r²SCAN predicts that YMnTiSn2 (I-4m2) (remark: doubtful) has a formation enthalpy of -0.4 eV per atom. CHGNet 0.3.0 (machine-learned potential) predicts that Ni₂C (Pnnm) has a volume per atom of 10 Å³ per atom. r²SCAN predicts that Rb₂MnFeC₆N₆ (Fm3̄m) (at the lattice parameters of Cs₂MnFeC₆N₆) (remark: doubtful: a control may not isolate what it is meant to, or may not be quite as described) has a net magnetic moment μ of 0.3 μB per atom. WC predicts that Ag₂GeS₃ (P1) (remark: doubtful: it includes the strain energy of another functional's geometry) has an energy relative to the ordered Imm2 structure of 99.01 meV/atom. LDA predicts that a freestanding sheet of ordered GeSe₀.₅Te₀.₅ has an electron effective mass m* of 0.10 m_0. PET-OMAD-S (machine-learned potential) gives ordered CdS₀.₅Te₀.₅ (R3m) (remark: without LO-TO splitting) a highest optical phonon frequency at Γ of 255 1/cm. MS-B86bl predicts that BaCaScTiO6 (F-43m) has a volume per atom of 13 Å³ per atom. HISS gives EuMgAl₃ (I4̄m2) a minimum optical phonon frequency ω_min at the Γ point (imaginary modes negative) of 103.9 1/cm. LDA predicts that ordered PtSSe₀.₅Te₀.₅ (P1) (ordered, space group Cm, 54% unlike pairs) (remark: doubtful: it includes the strain energy of another functional's geometry) has an energy relative to the Cm ordering with 46% unlike pairs of -5.100 meV/atom. WC gives D022 NbAl3 (I4/mmm) (+1.5% shear strain between [100] and [001]) a mean density of states in a window of roughly ±0.2 eV centred on EF of 0.164 states/eV per atom and a ⟨vF⟩ of 2.889 10⁵ m/s. vdW-DF2 gives Rb2SrZn2S4 (C2/m) an electron effective mass m* of 0.26 m_0. GGA-PBEsol gives Pt₂Ni₃Pb₄ (P3m1) (at the lattice parameters of Pt₂Ni₃Sn₄) a single-crystal elastic constant C33 of 279.1 GPa, a single-crystal elastic constant C44 of 65.30 GPa, an isotropic Poisson ratio (VRH) of 0.363, a polycrystalline longitudinal sound velocity of 4.084 km s⁻¹, a vt (polycrystal) of 1.892 km s⁻¹ and a Debye temperature from elastic constants of 245.8 K. As measured, InSb (F-43m) has a volume of 33.85 Å³/atom (diffraction). OFR2 predicts that zinc-blende indium antimonide has a volume per atom of 34 Å³ per atom. HSE gives B11 TiAg (P4/nmm) a mean density of states in a window of roughly ±0.2 eV centred on EF of 0.284 states/eV per atom. LDA predicts that CoNiAl₃ (Imm2) (+1% (100) biaxial strain) has a mean density of states in a window of roughly ±0.2 eV centred on EF of 0.643 states/eV per atom. GAM gives MgBe₂Zn₂S₅ (R3m) a directionally averaged hole effective mass (harmonic mean) of 0.638 m_0. GGA-PBEsol predicts that ordered LiLuPdSi₀.₅Ge₀.₅ (R3m) has a single-crystal elastic constant C33 of 200.1 GPa, a single-crystal elastic constant C44 of 41.46 GPa, an isotropic Poisson ratio (VRH) of 0.304, a polycrystalline longitudinal sound velocity of 4.376 km s⁻¹, a vt (polycrystal) of 2.320 km s⁻¹ and a Debye temperature from elastic constants of 307.8 K. PET-OMat-S (machine-learned potential) gives Mn₃Al₂Sn (Cmmm) a VRH shear modulus G of 67.99 GPa, a Hill Young's modulus EH of 168.0 GPa, an isotropic Poisson ratio (VRH) of 0.236, a polycrystalline longitudinal sound velocity of 5.517 km s⁻¹, a vt (polycrystal) of 3.244 km s⁻¹ and a Debye temperature from elastic constants of 439.4 K. r²SCAN+SOC predicts that Ti2ZrSe2Te4 (P3m1) (-1.6% biaxial strain in the (0001) plane) has a mean density of states in a window of roughly ±0.2 eV centred on EF of 0.471 states/eV per atom. SevenNet-0+D3(BJ) (machine-learned potential) gives SrTiP2O8 (C2/c) a formation enthalpy of -2.8 eV per atom. AM05 predicts that RuAl2 (Fddd) has a volume per atom of 14 Å³ per atom. WC gives Zr₂HgGa (P4/mmm) (at the lattice parameters of Zr₂HgAl) a calculated band gap Eg of 0.0 eV. GGA-PBEsol gives KNaBeGeI₆ (R3) a formation enthalpy of -0.9 eV per atom. GGA-PBEsol gives Mg₂GeO₄ (magnesium orthogermanate) (Cmc2₁) an electron effective mass m* of 0.32 m_0. r²SCAN predicts that W3MoO12 (Pmmm) (+1.6% biaxial strain in the (010) plane) has a lattice constant a of 3.865 Å, a length of lattice vector b of 5.315 Å, a unit-cell parameter c of 10.93 Å, a crystal density of 6.208 g cm⁻³, an average nearest-neighbor distance ⟨dNN⟩ of 1.911 Å and a d_min(W–first shell) of 1.907 Å. r²SCAN gives MoCo3SiGe3 (P1) (at 7.5 GPa) a lattice constant a of 4.611 Å, a length of lattice vector b of 4.624 Å, a unit-cell parameter c of 4.635 Å, a crystal density of 8.718 g cm⁻³, an average nearest-neighbor distance ⟨dNN⟩ of 2.338 Å and a d_min(Mo–first shell) of 2.419 Å. SCAN gives Ru3Ni2Cu (P3m1) a calculated band gap Eg of 0.0 eV. r²SCAN predicts that Cs₂MgSi (Cmcm) has a crystal density of 3.112 g cm⁻³, an average nearest-neighbor distance ⟨dNN⟩ of 3.260 Å, a lattice constant a of 11.79 Å, a length of lattice vector b of 8.617 Å, a unit-cell parameter c of 6.687 Å and an average Si-site bond length (2 nearest neighbors) of 2.578 Å. In the lab, unstrained ZnCN2 (I-42d) shows a band gap of 4.32 eV (indirect gap). rev-vdW-DF2 predicts that ZnCN2 (R-3m) (-2% uniaxial strain along [1-100]) has a calculated band gap Eg of 1.9 eV. GGA-PBEsol gives ZrSi₅N₈ (F4̄3m) (at the lattice parameters of GeSi₅N₈) an electron effective mass m* of 0.52 m_0. r²SCAN+SOC gives TaRh5 (Cmmm) (+0.5% biaxial strain in the (010) plane) a mean density of states in a window of roughly ±0.2 eV centred on EF of 0.749 states/eV per atom. OFR2 gives Sr₂NH (strontium nitride hydride) (Fd3̄m) an electron effective mass m* of 0.70 m_0.